{"compound": "trigonal Cd3Se2Te", "space_group": "P3m1", "method": "HSEsol", "computed band-gap energy [eV]": 0.88}
{"compound": "beta-Ga2O3", "space_group": "C2/m", "system": "(100) surface, 18.2 Å film", "experimental value": "bulk Ga2O3 (β, C2/m): optical gap 4.7 eV (single crystal, (100) face, UV transmission)", "method": "HSE06@PBE", "computed band-gap energy [eV]": 3.68}
{"compound": "trigonal PtSeTe(11-20) surface", "space_group": "P3m1", "system": "3.9 Å thick layer", "method": "PBE", "computed band-gap energy [eV]": 0.45}
{"compound": "zinc-blende AlAs(110) surface", "system": "12.2 Å thick layer", "experimental value": "bulk AlAs (F-43m): band gap 2.23 eV (4 K)", "method": "PBEsol+D3(BJ)", "computed band-gap energy [eV]": 0.99}